Computed values

V4AlSe8 [F-43m]
functional: SevenNet-0 (machine-learned potential)
polycrystalline shear modulus in the Voigt-Reuss-Hill approximation: 27.40 GPa
Hill Young's modulus EH: 70.38 GPa
C11: 85.18 GPa
C12: 39.03 GPa
C44: 30.73 GPa

ordered Ba0.5Sr0.5ZrO3 [Pmm2]
functional: rigid-ion Morse (force field)
remark: doubtful
polycrystalline shear modulus in the Voigt-Reuss-Hill approximation: 101.7 GPa
Hill Young's modulus EH: 257.0 GPa
C11: 387.0 GPa
C12: 78.60 GPa
C13: 77.22 GPa
C33: 387.9 GPa

thortveitite (scandium disilicate) [C2/m]
functional: rigid-ion Morse (force field)
polycrystalline shear modulus in the Voigt-Reuss-Hill approximation: 84.29 GPa
Hill Young's modulus EH: 217.7 GPa
VRH Poisson's ratio: 0.291
longitudinal wave speed cL in a polycrystal: 9.259 km s⁻¹
transverse elastic wave velocity in the polycrystal: 5.022 km s⁻¹
Debye temperature ΘD from the average sound velocity: 735.8 K
observed: Young's modulus = 229 GPa (beta (type C), ceramic, 300 K, nanoindentation)

La2FeO4 [I4/mmm]
functional: PET-OMat-S (machine-learned potential)
polycrystalline shear modulus in the Voigt-Reuss-Hill approximation: 47.69 GPa
Hill Young's modulus EH: 126.0 GPa
C11: 204.7 GPa
C12: 68.92 GPa
C13: 73.72 GPa
C33: 211.0 GPa

cubic GeTe [Fm-3m]
functional: PW91
polycrystalline shear modulus in the Voigt-Reuss-Hill approximation: 40.69 GPa
Hill Young's modulus EH: 95.97 GPa
C11: 148.8 GPa
C12: 0.36 GPa
C44: 26.57 GPa
observed: GeTe (R3m): shear modulus = 20 GPa (resonant ultrasound spectroscopy at room temperature); GeTe (rhombohedral, R3m): Young's modulus = 58.5 GPa (ceramic, 300 K, derived from ultrasonic sound velocities)

Sc2GaIn3N6 [Cm]
functional: PET-MAD-S 1.6+D3(BJ) (machine-learned potential)
polycrystalline shear modulus in the Voigt-Reuss-Hill approximation: 111.1 GPa
Hill Young's modulus EH: 282.2 GPa

cubic ZrO2 [Fm-3m]
functional: SevenNet-l3i5 (machine-learned potential)
polycrystalline shear modulus in the Voigt-Reuss-Hill approximation: 93.41 GPa
Hill Young's modulus EH: 247.1 GPa
relative energy vs. the P21/c polymorph: 69.89 meV per atom
VRH Poisson's ratio: 0.323
longitudinal wave speed cL in a polycrystal: 7.712 km s⁻¹
transverse elastic wave velocity in the polycrystal: 3.947 km s⁻¹
observed: Young's modulus = 200 GPa (cubic, ceramic, 293 K), Poisson's ratio = 0.31 (cubic, 298 K); ZrO2 (baddeleyite, P21/c): shear modulus = 97 GPa; ZrO2 (phase not stated): longitudinal speed of sound = 7020 m/s, or 7.02 km/s (ceramic, sample density 5.70 g/cm3), transverse speed of sound = 3660 m/s (ceramic, sample density 5.70 g/cm3)

MgCd2 [Fd-3m]
functional: PET-OMAD-S (machine-learned potential)
polycrystalline shear modulus in the Voigt-Reuss-Hill approximation: 15.18 GPa
Hill Young's modulus EH: 41.63 GPa
C11: 64.91 GPa
C12: 48.17 GPa
C44: 22.61 GPa
VRH Poisson's ratio: 0.371

Mo [Im-3m]
functional: EAM (force field)
polycrystalline shear modulus in the Voigt-Reuss-Hill approximation: 123.7 GPa
Hill Young's modulus EH: 320.4 GPa
C11: 449.4 GPa
C12: 167.1 GPa
C44: 113.2 GPa
VRH Poisson's ratio: 0.295
observed: shear modulus = 120 GPa (polycrystal, arc-cast), Young's modulus = 330 GPa (annealed), C11 = 460 GPa (bcc), C12 = 176 GPa (bcc, single crystal, 298 K), C44 = 110 GPa (bcc), Poisson's ratio = 0.307

lithium scandate [P-6m2]
functional: GGA-PBE
polycrystalline shear modulus in the Voigt-Reuss-Hill approximation: 57.95 GPa
Hill Young's modulus EH: 151.3 GPa
VRH Poisson's ratio: 0.305
longitudinal wave speed cL in a polycrystal: 8.309 km s⁻¹
transverse elastic wave velocity in the polycrystal: 4.398 km s⁻¹

SnGeSiN4 [Pm]
functional: PET-OMAD-S (machine-learned potential)
polycrystalline shear modulus in the Voigt-Reuss-Hill approximation: 61.04 GPa
Hill Young's modulus EH: 162.6 GPa

ordered CdS0.2Se0.4Te0.4 [Imm2]
functional: Stillinger-Weber (force field)
polycrystalline shear modulus in the Voigt-Reuss-Hill approximation: 26.14 GPa
Hill Young's modulus EH: 66.58 GPa
VRH Poisson's ratio: 0.273
longitudinal wave speed cL in a polycrystal: 3.842 km s⁻¹
transverse elastic wave velocity in the polycrystal: 2.146 km s⁻¹
Debye temperature ΘD from the average sound velocity: 230.3 K

InCuSnBi [P3m1]
functional: PET-OMat-S (machine-learned potential)
polycrystalline shear modulus in the Voigt-Reuss-Hill approximation: 8.88 GPa
Hill Young's modulus EH: 24.75 GPa
C11: 56.76 GPa
C12: 36.50 GPa
C13: 35.61 GPa
C33: 36.55 GPa

cubic antiperovskite Ca3SnO
functional: GGA-PBEsol
polycrystalline shear modulus in the Voigt-Reuss-Hill approximation: 50.06 GPa
Hill Young's modulus EH: 117.4 GPa
C11: 118.6 GPa
C12: 30.42 GPa
C44: 54.50 GPa

AuInO2 [R-3m]
functional: MACE-MPA-0 (machine-learned potential)
polycrystalline shear modulus in the Voigt-Reuss-Hill approximation: 37.25 GPa
Hill Young's modulus EH: 100.2 GPa
C11: 144.1 GPa
C12: 66.54 GPa
C13: 84.56 GPa
C33: 249.9 GPa

Ge3C [P3m1]
functional: PET-OMAD-S (machine-learned potential)
polycrystalline shear modulus in the Voigt-Reuss-Hill approximation: 16.78 GPa
Hill Young's modulus EH: 47.57 GPa
C11: 145.0 GPa
C12: 49.21 GPa
C13: 74.16 GPa
C33: 195.4 GPa

zinc metastannate [R32]
functional: SevenNet-0 (machine-learned potential)
polycrystalline shear modulus in the Voigt-Reuss-Hill approximation: 40.43 GPa
Hill Young's modulus EH: 111.5 GPa
C11: 235.0 GPa
C12: 144.2 GPa
C13: 102.5 GPa
C33: 220.1 GPa

Sc5PtSb3 [P63/mcm]
functional: MACE-MPA-0 (machine-learned potential)
polycrystalline shear modulus in the Voigt-Reuss-Hill approximation: 39.96 GPa
Hill Young's modulus EH: 101.4 GPa
C11: 143.8 GPa
C12: 61.20 GPa
C13: 41.04 GPa
C33: 99.72 GPa

TiWCN [P3m1]
functional: PET-MAD-S 1.6 (machine-learned potential)
polycrystalline shear modulus in the Voigt-Reuss-Hill approximation: 161.0 GPa
Hill Young's modulus EH: 406.3 GPa
C11: 501.3 GPa
C12: 143.4 GPa
C13: 169.6 GPa
C33: 610.0 GPa

HfSi2 [Immm]
functional: MACE-MPA-0 (machine-learned potential)
remark: doubtful: it relaxed to a cell whose proportions differ from the given one's by over 8%
polycrystalline shear modulus in the Voigt-Reuss-Hill approximation: 47.50 GPa
Hill Young's modulus EH: 127.1 GPa
relative energy vs. the Fddd polymorph: 148.4 meV per atom
VRH Poisson's ratio: 0.338
longitudinal wave speed cL in a polycrystal: 4.900 km s⁻¹
transverse elastic wave velocity in the polycrystal: 2.425 km s⁻¹

InGa2Al3P6 [Cm]
functional: SevenNet-l3i5 (machine-learned potential)
polycrystalline shear modulus in the Voigt-Reuss-Hill approximation: 38.73 GPa
Hill Young's modulus EH: 98.75 GPa

MnFePtNi [Pmm2]
functional: PET-OMat-S (machine-learned potential)
polycrystalline shear modulus in the Voigt-Reuss-Hill approximation: 63.49 GPa
Hill Young's modulus EH: 164.6 GPa

ordered NaTa0.5Nb0.5O3 [Fm-3m]
functional: GGA-PBE
polycrystalline shear modulus in the Voigt-Reuss-Hill approximation: 107.0 GPa
Hill Young's modulus EH: 269.9 GPa
relative energy vs. the P4mm polymorph: 3.82 meV per atom

Y4P2O3 [P-6m2]
functional: MACE-MPA-0 (machine-learned potential)
polycrystalline shear modulus in the Voigt-Reuss-Hill approximation: 36.49 GPa
Hill Young's modulus EH: 98.11 GPa
C11: 162.9 GPa
C12: 75.74 GPa
C13: 72.16 GPa
C33: 179.6 GPa

ScFeAl2O6 [P-3m1]
functional: PET-OMat-S (machine-learned potential)
remark: not the ground state
polycrystalline shear modulus in the Voigt-Reuss-Hill approximation: 102.4 GPa
Hill Young's modulus EH: 261.1 GPa
C11: 317.9 GPa
C12: 144.2 GPa
C13: 127.0 GPa
C33: 306.8 GPa

alpha-quartz SiO2 [P3121]
functional: MACE-MPA-0 (machine-learned potential)
polycrystalline shear modulus in the Voigt-Reuss-Hill approximation: 42.49 GPa
Hill Young's modulus EH: 90.66 GPa
relative energy vs. the P3221 polymorph: 0.00 meV per atom
VRH Poisson's ratio: 0.067
longitudinal wave speed cL in a polycrystal: 6.067 km s⁻¹
transverse elastic wave velocity in the polycrystal: 4.133 km s⁻¹
observed: shear modulus = 45 GPa (quartz, isotropic polycrystalline average), Young's modulus = 76 GPa (quartz, single crystal, whisker, tensile along whisker axis), Poisson's ratio = 0.08 (quartz), longitudinal speed of sound = 6.05 km/s (quartz), transverse speed of sound = 4.09 km/s (295 K, Voigt-Reuss-Hill average of measured elastic constants)

ordered Cd0.5Hg0.5BrI [P-4m2]
functional: PET-OMAD-S+D3(BJ) (machine-learned potential)
polycrystalline shear modulus in the Voigt-Reuss-Hill approximation: 6.18 GPa
Hill Young's modulus EH: 16.81 GPa
C11: 36.82 GPa
C12: 10.88 GPa
C13: 17.52 GPa
C33: 20.41 GPa

aluminum niobate [P2/c]
functional: SevenNet-l3i5 (machine-learned potential)
polycrystalline shear modulus in the Voigt-Reuss-Hill approximation: 67.67 GPa
Hill Young's modulus EH: 182.0 GPa
VRH Poisson's ratio: 0.345
longitudinal wave speed cL in a polycrystal: 7.644 km s⁻¹
transverse elastic wave velocity in the polycrystal: 3.722 km s⁻¹
Debye temperature ΘD from the average sound velocity: 570.0 K

YSc2AlN4 [I4/mmm]
functional: PET-OMat-S (machine-learned potential)
polycrystalline shear modulus in the Voigt-Reuss-Hill approximation: 130.6 GPa
Hill Young's modulus EH: 317.3 GPa
C11: 319.0 GPa
C12: 86.38 GPa
C13: 118.7 GPa
C33: 399.8 GPa

ordered Ta0.5Nb0.5W [F-43m]
functional: PET-OMAD-S (machine-learned potential)
polycrystalline shear modulus in the Voigt-Reuss-Hill approximation: 67.29 GPa
Hill Young's modulus EH: 183.6 GPa
C11: 318.7 GPa
C12: 179.3 GPa
C44: 65.73 GPa
VRH Poisson's ratio: 0.364

Al3As2Sb [P3m1]
functional: GGA-PBEsol
polycrystalline shear modulus in the Voigt-Reuss-Hill approximation: 34.79 GPa
Hill Young's modulus EH: 88.40 GPa
C11: 116.3 GPa
C12: 40.10 GPa
C13: 34.50 GPa

gray selenium (Se)
functional: GGA-PBEsol
polycrystalline shear modulus in the Voigt-Reuss-Hill approximation: 20.06 GPa
Hill Young's modulus EH: 49.01 GPa
C11: 37.57 GPa
C12: 10.42 GPa
C13: 28.60 GPa
observed: shear modulus = 6.6 GPa (trigonal gray, polycrystal), Young's modulus = 24 GPa, C11 = 18.6 GPa (trigonal, single crystal, 298 K), C12 = 7.3 GPa (trigonal, single crystal, 298 K), C13 = 25.2 GPa (trigonal, single crystal, 298 K)